DFT results

crystal & symmetry & case & theory & remark & result & experiment \\
\hline
LaRuSbO6 & P312 & - & PBE0 & - & magnetic moment per atom 0.22 μB per atom & - \\
cubic lead(II) oxide (PbO) & Fm-3m & same cell size and shape as BaO & DFT-LDA & - & longitudinal acoustic velocity (polycrystalline average) 2.861 km s⁻¹; transverse sound velocity vt of the polycrystalline aggregate 1.645 km s⁻¹; elastic-constant Debye temperature TD 199.6 K & - \\
tetragonal BaMg2AgSi & I4mm & (001) in-plane biaxial strain of +2% & DFT (PBEsol) & doubtful: the average over energy may be far from the value at the Fermi level itself, and can even change the other way & near-Fermi-level density of states (DOS, window half-width ≈ 0.2 eV) 0.445 states/eV per atom & - \\
Ca4Zn2As2BiSb & Cm & - & PBEsol+D3 & - & theoretical minimum direct band gap 0.338 eV & - \\
orthorhombic Fe3Ni & Immm & pressure: 8 GPa & PET-OMat-S (machine-learned potential) & doubtful: it relaxed to a cell whose proportions differ from the given one's by over 8% & volume 10.2 Å3/atom & - \\
monoclinic Sn2Zn3Se2Te3 & C2/m & - & PET-OMAD-S (machine-learned potential) & - & Voigt–Reuss–Hill shear modulus 22.81 GPa; VRH-averaged elastic modulus E 59.59 GPa; Poisson's ratio (Voigt–Reuss–Hill average) 0.306; longitudinal acoustic velocity (polycrystalline average) 3.483 km s⁻¹; transverse sound velocity vt of the polycrystalline aggregate 1.842 km s⁻¹; elastic-constant Debye temperature TD 212.3 K & - \\
NaCdF3 & R3c & - & HSE06 hybrid DFT & - & theoretical VBM–CBM gap 5.52 eV & - \\
ZrIr6Al & P4/mmm & +2% uniaxial strain along [001], other dimensions held & PET-MAD-S 1.6 (machine-learned potential) & - & E_strained − E_unstrained 6.422 meV per atom; σ (uniaxial, tension positive) 6.864 GPa & - \\
tetragonal ZrAgGe & I4/mmm & - & PET-OMat-S (machine-learned potential) & - & c44 44.40 GPa; Poisson's ratio (Voigt–Reuss–Hill average) 0.281; longitudinal acoustic velocity (polycrystalline average) 4.760 km s⁻¹; transverse sound velocity vt of the polycrystalline aggregate 2.627 km s⁻¹; elastic-constant Debye temperature TD 328.1 K & - \\
tetragonal MnPd2Co & I4/mmm & - & OFR2 & - & magnetic moment per atom 1.56 μB per atom & - \\
cubic ZrRuMnAl & F-43m & - & r2SCAN meta-GGA & - & magnetic moment per atom 0.87 μB per atom & - \\
tetradymite-type Bi2Te2Se & - & +0.75% axial strain in the [1-100] direction & DD-r²SCANH & - & theoretical minimum direct band gap 0.619 eV & unstrained Bi2Te2Se (kawazulite, rhombohedral tetradymite-type, R-3m): band gap = 0.3 eV (single crystal, 295 K, infrared reflectance with Kramers-Kronig analysis) \\
rhombohedral CoNiGeSi3 & R3m & - & DFT (PBEsol) & - & near-Fermi-level density of states (DOS, window half-width ≈ 0.2 eV) 0.202 states/eV per atom; Voigt–Reuss–Hill shear modulus 66.08 GPa; VRH-averaged elastic modulus E 174.2 GPa; c11 262.4 GPa; c12 116.2 GPa; c13 105.5 GPa & - \\
trigonal RbK5P2 & P3m1 & - & DFT (PBEsol) & doubtful: the gap is so narrow that the bands may be inverted & conduction-band effective mass 0.12 m0 & - \\
orthorhombic Ir7Ni5 & Pmm2 & - & SevenNet-l3i5 (machine-learned potential) & - & formation energy per atom 0.05 eV per atom & - \\
tetragonal URhP2 & P4/nmm & - & rMS-RPBEl & doubtful: it includes the strain energy of another functional's geometry & formation energy per atom -0.73 eV per atom & - \\
CsCl-type cobalt monosilicide & Pm-3m & FM & WC & - & near-Fermi-level density of states (DOS, window half-width ≈ 0.4 eV) 0.683 states/eV per atom; spin polarisation in the vicinity of the Fermi level -39.14 %; max. atomic spin moment ms 0.537 Bohr magnetons & - \\
BaLuP2O8 & P-3m1 & - & GAM & - & formation energy per atom -2.50 eV per atom & - \\
BaAu & Pnma & - & HSE06 hybrid DFT & - & near-Fermi-level density of states (DOS, window half-width ≈ 0.2 eV) 0.451 states/eV per atom & - \\
tetragonal TaVMoGa4 & I-4m2 & - & HSE06 hybrid DFT & - & theoretical VBM–CBM gap 0.00 eV & - \\
monoclinic Co8Pd3 & C2/m & - & SevenNet-0 (machine-learned potential) & without LO-TO splitting & maximum zone-center phonon frequency (no LO-TO splitting) 227 cm⁻¹ & - \\
Sr2CoB2O6 & C2/m & -1.5% biaxial strain in the (001) plane & DFT (PBEsol) & - & magnetic moment per atom 0.27 μB per atom & - \\
VMo2O8 & P-3m1 & - & TASK & - & near-Fermi-level density of states (DOS, window half-width ≈ 0.4 eV) 0.223 states/eV per atom; spin polarisation in the vicinity of the Fermi level 99.96 %; max. atomic spin moment ms 1.023 Bohr magnetons & - \\
RhCuZn4 & C2/m & - & DFT (PBEsol) & without LO-TO splitting & maximum zone-center phonon frequency (no LO-TO splitting) 224 cm⁻¹ & - \\
C24H16S2 & P21/c & at 0.5 GPa & HSE06+D3 & - & theoretical VBM–CBM gap 2.44 eV & - \\
CrZn12 & Im-3 & - & DFT (PBEsol) & not the ground state & ρ_calc 7.362 g/cm^3; mean nearest-neighbour distance 2.610 Å; unit cell dimension a 7.227 Å; average of the 11 shortest interatomic distances from the Zn site 2.701 Å & - \\
tetragonal Sr2HfTiSe6 & P4mm & pressure: 1.5 GPa & DFT (PBEsol) & - & near-Fermi-level density of states (DOS, window half-width ≈ 0.2 eV) 0.174 states/eV per atom & - \\
monoclinic VNbO4 & P21/m & sheared by +2.25% between the [001] and [100] axes & DFT (PBEsol) & - & near-Fermi-level density of states (DOS, window half-width ≈ 0.4 eV) 0.336 states/eV per atom; spin polarisation in the vicinity of the Fermi level 65.65 %; max. atomic spin moment ms 1.519 Bohr magnetons; E_strained − E_unstrained 0.572 meV per atom; shear stress τ 0.473 GPa & - \\
monoclinic Ba3Ga4Si2 & C2/m & - & SevenNet-l3i5 (machine-learned potential) & - & volume 28.1 Å3/atom & - \\
tetragonal GeSb2S4 & I-4m2 & - & DFT (PBEsol) & - & volume 22.4 Å3/atom & - \\
Ba2PtNiO6 & R-3m & on the lattice of Sr2PtNiO6 & OFR2 & doubtful: the run may have ended in a false, metastable or unconverged electronic or spin state & near-Fermi-level density of states (DOS, window half-width ≈ 0.2 eV) 0.883 states/eV per atom; spin polarisation in the vicinity of the Fermi level -18.42 %; max. atomic spin moment ms 0.321 Bohr magnetons & - \\
tetragonal Mn2FeCoC4 & I-4 & - & r2SCAN meta-GGA & - & magnetic moment per atom 0.39 μB per atom & - \\